Simulation summary

* NiAl2 [I4/mmm], silicon on the aluminum site (Si_Al) (10-fold site), 1 in 20: BEEF-vdW (remark: doubtful: it includes the strain energy of another functional's geometry) energy of substitution 0.05 eV
* LaPtGaN [P4/nmm], neutral platinum-site vacancy (V_Pt), 32-atom cell: OFR2 D(E) averaged from about 0.4 eV below to about 0.4 eV above E_F 0.349 states/eV per atom
* InAl3P2As2 (11-20) [R3m], 8.0 Å film: rev-vdW-DF2 calculated minimum direct band gap 1.599 eV
* FrICl2 (11-20) [R-3m], 9.5 Å film: rVV10 calculated minimum direct band gap 2.288 eV
* Cs2SrPb2Se4 (1 0 0) [C2/m], 8.3 Å film: BEEF-vdW (remark: doubtful: it includes the strain energy of another functional's geometry) surface energy σ 0.15 J/m²
* SrAg2RhF8 [P2/m]: DFT-HSE06 D(E) averaged from about 0.4 eV below to about 0.4 eV above E_F 0.149 states/eV per atom, spin polarization near the Fermi level -92.64 %, largest atomic spin magnetic moment 0.263 μ_B
* V4InAlC2 (11-20) [P-6m2], 5.9 Å film: DFT-PBEsol surface energy σ 2.80 J/m²
* Pd3PtNi6 [Pm]: MS1 (remark: doubtful: it includes the strain energy of another functional's geometry) mixing energy relative to Pt2Ni3 and Pd2Ni3 in the Pm structure 4.252 meV atom⁻¹
* Mn2Co3Si (0 1 0) [Cmmm], 6.0 Å film: DFT-HSE06 calculated band gap E_g 0.00 eV
* Y9In3N2 [P-3m1], tin on the indium site (Sn_In) (site 2 of 2), 1 in 6: DFT-HSE06 D(E) averaged from about 0.4 eV below to about 0.4 eV above E_F 0.648 states/eV per atom
* Ta3NbV [C2/m]: DFT-PBEsol D(E) averaged from about 0.4 eV below to about 0.4 eV above E_F 1.383 states/eV per atom, VRH shear modulus G 57.98 GPa, VRH-averaged elastic modulus E 158.5 GPa, Poisson's ratio (Hill) 0.366
* SrCuO4 (0 0 1) [P-1], 18.4 Å film: DFT-PBEsol calculated band gap E_g 0.00 eV
* Rb2NaP [P63/mmc]: DFT-PBEsol formation enthalpy -0.24 eV per atom
* Pt8In [I4/mmm]: HISS D(E) averaged from about 0.4 eV below to about 0.4 eV above E_F 0.678 states/eV per atom
* Ga2Al3O8 [C2/m], (100) surface, 13.5 Å film: OFR2 workfunction 6.67 eV
* LaCoGe2Si [Fmm2]: DFT-PBEsol bulk modulus K 113 GPa
* TaIrZn2 (1 1 0) [F-43m], 8.7 Å film: DFT-HSE06 calculated band gap E_g 0.00 eV
* TaPd6Cu5, (010) film, about 12 Å thick ({110} on the underlying tetragonal axes): OFR2 D(E) averaged from about 0.2 eV below to about 0.2 eV above E_F 0.327 states/eV per atom
* HfMnO4 (0 1 0) [P2/c], 15.4 Å film: DFT-HSE06 (remark: not the ground state) net magnetization 0.50 Bohr magnetons per atom
* BaSnO3 [R-3c]: DFT-r2SCAN mean atomic volume 14.1 Å³/atom; vs lab value: BaSnO3 (Pm-3m): volume = 13.87 Å³/atom (diffraction)
* SnGe2Se2Te (0 1 0) [Cmc2_1], 9.1 Å film: DFT-PBEsol valence band maximum below the vacuum level 4.39 eV
* AuCu2In [I-4m2], neutral gold-site vacancy (V_Au), 36-atom cell: r2SCAN+SOC D(E) averaged from about 0.4 eV below to about 0.4 eV above E_F 0.296 states/eV per atom
* CoOsF6 (11-20) [R-3], 7.8 Å film: DFT-PBEsol largest atomic spin magnetic moment 2.669 μ_B
* CsTaSBr4 (1 0 0) [C2], 16.9 Å film: vdW-DF-cx electron affinity (EA) 4.62 eV
* Ag3SiTe4 [I-42m], aluminum on the silicon site (Al_Si), 1 in 5: DFT (LDA) D(E) averaged from about 0.4 eV below to about 0.4 eV above E_F 0.508 states/eV per atom
* BaI2O6 (0 1 0) [C2/c], 7.9 Å film: vdW-DF-cx (remark: doubtful: it includes the strain energy of another functional's geometry) surface energy σ 0.46 J/m²
* Hg4STe3 [P-4m2], antimony on the tellurium site (Sb_Te) (site 2 of 2), 8.33% Sb: DFT-r2SCAN a-axis lattice constant 4.536 angstrom, c-axis lattice parameter 12.85 angstrom, ⟨d_NN⟩ (dopant site, 4-fold coordination) 2.740 angstrom, relative change in volume per atom -0.072 %
* Nb2Cu3Si [P6_3/mmc]: DFT-r2SCAN D(E) averaged from about 0.4 eV below to about 0.4 eV above E_F 0.903 states/eV per atom
* alpha-Ga2O3, rhenium on the gallium site (Re_Ga), 1 in 16: DFT-r2SCAN (remark: doubtful: the run may have ended in a false, metastable or unconverged electronic or spin state) calculated HOMO-LUMO gap 0.000 eV
* Pb2CdSnTe4 [R3m]: rev-vdW-DF2 calculated largest spacing between adjacent energy levels near the Fermi level 0.291 eV, calculated HOMO-LUMO gap 0.291 eV
* YSc2N3 [Pmmn], carbon on the nitrogen site (C_N) (next to 4 Sc and 2 Y), 8.33% C: DFT (LDA) (remark: doubtful) net μ_spin per cell 0.000 μ_B, largest atomic spin magnetic moment 0.000 μ_B
* Fe3Al2 (0 1 0) [Fdd2], 12.3 Å film: DFT-HSE06 (remark: doubtful: the cells may differ in a second way, such as a distortion that only some of them made, so their differences needn't come from the stated change) workfunction 4.39 eV